PBEsol gives SrCaS2 (space group P4/mmm, #123) a mh* (harmonic average over directions) of 0.483 m_0, a G_Hill of 37.56 GPa, an isotropic Young's modulus in the Voigt–Reuss–Hill (VRH) scheme of 92.37 GPa, a c11 of 104.1 GPa and a c12 of 46.16 GPa. HSE06 gives Li4RuIrO6 (space group C2, #5) a largest on-site spin moment of 2.003 μB. r²SCAN predicts that Mg5S4Se (space group I-4m2) has a crystal density of 2.347 g/cc, an average nearest-neighbor distance of 2.463 angstrom, an a-axis lattice constant of 4.041 angstrom, a c-axis length of 28.49 angstrom and an average of the 4 shortest interatomic distances from the Mg site of 2.473 angstrom. r²SCAN predicts that double perovskite Sr2TiMoO6 (space group Fm-3m, #225) has a computed band gap of 0.00 eV. PBEsol gives SrBiO3 (space group P21/c, #14) (+3% biaxial strain in the (001) plane) (remark: doubtful) a mh* (harmonic average over directions) of 0.956 m_0. PBE predicts that KGaF4 (space group I-4m2, #119) has a relative permittivity εr (electronic contribution, averaged over directions) of 1.948. vdW-DF predicts that CuFeP (space group P-62m, #189) has a N(E) within ~0.2 eV of EF of 0.519 states/eV per atom, a spin polarization ratio near the Fermi energy of 0.52 % and a largest on-site spin moment of 2.029 μB. r²SCAN predicts that rutile TiO2 has an E_form of -3.32 eV/atom. In the lab, it shows a formation enthalpy of -945 kJ/mol (rutile, 298.15 K). PBE gives W2MoN3 (space group Immm, #71) (on the lattice of Hf2MoN3) a N(E) within ~0.2 eV of EF of 0.868 states/eV per atom. PBEsol predicts that KInS2 (space group I-42d) has an a-axis lattice constant of 7.168 angstrom, a c-axis length of 8.817 angstrom, a crystal density of 3.197 g/cc and an average nearest-neighbor distance of 2.627 angstrom. Tersoff (force field) predicts that Ge5Si (space group Imm2) has a wavenumber of the lowest-lying optical phonon at the Brillouin zone centre (negative if imaginary) of 134.1 cm^-1. SevenNet-0 (machine-learned potential) gives Si2GeO6 (space group C222, #21) (+2% biaxial strain in the (100) plane) an E_strained − E_unstrained of 6.174 meV/atom and an average in-plane normal stress (+ tensile, − compressive) of 3.320 GPa. PBE predicts that 6H-SiC (space group P63mc) (+2% biaxial strain in the (0001) plane) has a mh* (harmonic average over directions) of 0.508 m_0. When unstrained SiC (6H, P63mc) is measured, the hole mass is 1 m_e (single overall value). PET-OMat-S (machine-learned potential) predicts that Ba2TiTaO6 (space group P4/mmm, #123) (+2% biaxial strain in the (100) plane, other dimensions held) has an E_strained − E_unstrained of 11.50 meV/atom and an average in-plane normal stress (+ tensile, − compressive) of 6.333 GPa. r²SCAN gives HfGeSi2O8 (space group P2, #3) a me* of 0.54 m_0. GW (G₀W₀@PBE) predicts that AgCu3O2 (space group R-3m, #166) has a computed band gap of 1.42 eV. GFN1-xTB (tight binding) gives HfZrTi2Se8 (space group Pmm2, #25) (+1% biaxial strain in the (001) plane) an average volume per atom of 24.2 A^3/atom. PBEsol predicts that GeSi3O8 (space group C2) (-1.5% uniaxial strain along [010]) has a longest center-to-vertex distance in the Ge coordination polyhedron of 1.743 angstrom and an avg. transverse strain εT of 0.039 %. PBE+U predicts that Mn4Nb2O9 (space group P-3c1, #165) has a total magnetic moment per atom of 0.00 μB/atom. GFN1-xTB (tight binding) gives SiGe7 (space group P-43m, #215) an average volume per atom of 24.0 A^3/atom. PBE gives NaAg3Li4S4 (space group P-43m) a c44 of 14.99 GPa, a Hill-averaged Poisson ratio of 0.338, a longitudinal wave velocity of the polycrystalline aggregate of 4.285 km s⁻¹, a speed of sound (shear waves, polycrystal) of 2.118 km s⁻¹ and an elastic Debye temperature θD of 267.8 K. r2SCAN+D3(BJ) predicts that K2CaH2Cl2 (space group P4/mmm) has a me* of 0.83 m_0. WC gives HgInGaTe4 (space group Aem2, #39) (remark: doubtful: it includes the strain energy of another functional's geometry) an E_form of -0.25 eV/atom. PBE predicts that a 2D sheet of TlGaSSe has an average in-plane Young's modulus Y2D of 49.18 N/m. AM05 gives NaLi5Bi2 (space group P3m1) (on the lattice of NaLi5Sb2) a computed band gap of 0.40 eV. PET-OMat-S (machine-learned potential) predicts that theta-CuGa2 (+1.5% biaxial strain in the (001) plane) has an average volume per atom of 16.1 A^3/atom. Measurements on unstrained CuGa2 (P4/mmm) find a volume of 15.59 Å³/atom (diffraction). mBJ gives Pb2HfTiO6 (space group I4/m, #87) (remark: doubtful) a me* of 1.18 m_0. HSE06@PBE predicts that ZnAl2O4 spinel (space group Fd-3m, #227) (-1.5% biaxial strain in the (001) plane) has a computed band gap of 5.80 eV. PBEsol predicts that HfTi3O8 (space group Pmmm, #47) has a mh* (harmonic average over directions) of 2.315 m_0. PBEsol gives CuAg2TeS3I (space group Cm, #8) (remark: doubtful) a mh* (harmonic average over directions) of 0.880 m_0. r²SCAN gives Ge2Si3 (space group R3m, #160) (+2% biaxial strain in the (0001) plane) an average volume per atom of 21.8 A^3/atom. PBEsol gives Mg4ZnO5 (space group I4/m, #87) an average volume per atom of 9.4 A^3/atom.